Simulation summary

With r²SCAN+rVV10, we obtain for Cs3VO3Se in P21/m an energy of formation of -2.2 eV/atom.

Calculations on Ba3As2 in R-3c with r²SCAN+rVV10 yield an energy of formation of -1.3 eV/atom.

With DFT (r2SCAN), we obtain for TiW7 in P4/mmm an energy of formation of -0.1 eV/atom.

With DFT (r2SCAN), we obtain for ScIr2Sn2 in Pmmn an energy of formation of -0.7 eV/atom.

With DFT (r2SCAN), we obtain for CeU3Pu2N6 in C2/m an energy of formation of -1.6 eV/atom.

With r²SCAN+U+rVV10, we obtain for Cs2Cu3PaCl12 in R-3m an energy of formation of -1.5 eV/atom.

With r²SCAN+U, we obtain for Sr3La2Co4FeO15 in P1 an energy of formation of -2.2 eV/atom.

Calculations on WNi3Rh2 in Cmmm with DFT (r2SCAN) yield an energy of formation of -0.1 eV/atom.

Calculations on La4Ti5O2S12 in Amm2 with DFT (r2SCAN) yield an energy of formation of -2.2 eV/atom.

With DFT (r2SCAN), we obtain for Cu3Cr8SnS16 in R3m an energy of formation of -0.9 eV/atom.

Calculations on C12H8Cl2N2Pb in C2/c with r²SCAN+rVV10 yield an energy of formation of -0.2 eV/atom.

Calculations on Sr2EuCu2RuO8 in P4/mmm with r²SCAN+U yield an energy of formation of -2.1 eV/atom.

With r²SCAN+rVV10, we obtain for LiPa2Br11 in Ibam an energy of formation of -1.5 eV/atom.

With r²SCAN+rVV10, we obtain for Ba2AcNpS6 in P21/c an energy of formation of -2.1 eV/atom.

With DFT (r2SCAN), we obtain for Ag3P11 in Cm an energy of formation of -0.1 eV/atom.

Calculations on LiCeCuP2 in P3m1 with DFT (r2SCAN) yield an energy of formation of -1.0 eV/atom.

Calculations on NiBr2F8 in P-1 with r²SCAN+rVV10 yield an energy of formation of -1.2 eV/atom.

With r²SCAN+rVV10, we obtain for C26H34I2N6Ni in P-1 an energy of formation of 0.0 eV/atom.

With r²SCAN+rVV10, we obtain for La4IrS3 in I4/mmm an energy of formation of -2.0 eV/atom.

Calculations on HfAu6In in C2/m with DFT (r2SCAN) yield an energy of formation of -0.3 eV/atom.

Calculations on Ba14Rh3Au6 in Cm with DFT (r2SCAN) yield an energy of formation of -0.5 eV/atom.

Calculations on ZrFe2BC in Cmcm with DFT (r2SCAN) yield an energy of formation of -0.4 eV/atom.

With DFT (r2SCAN), we obtain for Ba5SrAg3 in C2/m an energy of formation of -0.1 eV/atom.

With DFT (r2SCAN), we obtain for Ca3AgAl3 in C2/m an energy of formation of -0.3 eV/atom.

With r²SCAN+rVV10, we obtain for C12H17NO3 in P-1 an energy of formation of -0.3 eV/atom.

In experiments on GdFeO3 (Pnma), the formation enthalpy is -1370 kJ/mol (compiled experimental thermochemistry). Calculations on orthorhombic GdFeO3 with r²SCAN+U yield an energy of formation of -2.8 eV/atom.

With r²SCAN+rVV10, we obtain for Tl2CaThTe4 in P2/m an energy of formation of -1.2 eV/atom.

Calculations on YMn2Al in Pmc21 with DFT (r2SCAN) yield an energy of formation of -0.2 eV/atom.

Calculations on Hf2ON2 in P1 with DFT (r2SCAN) yield an energy of formation of -2.5 eV/atom.

When Dy2O3 (Ia-3) is measured, the formation enthalpy is -1864 kJ/mol (powder, 298.15 K, assessed combustion and solution calorimetry). With DFT (r2SCAN), we obtain for Dy2O3 in R-3c an energy of formation of -3.9 eV/atom.

Calculations on C12H8Cl2CoN4S2 in P-1 with r²SCAN+rVV10 yield an energy of formation of 0.0 eV/atom.

With DFT (r2SCAN), we obtain for Zr5TaGe4 in P4/m an energy of formation of -0.8 eV/atom.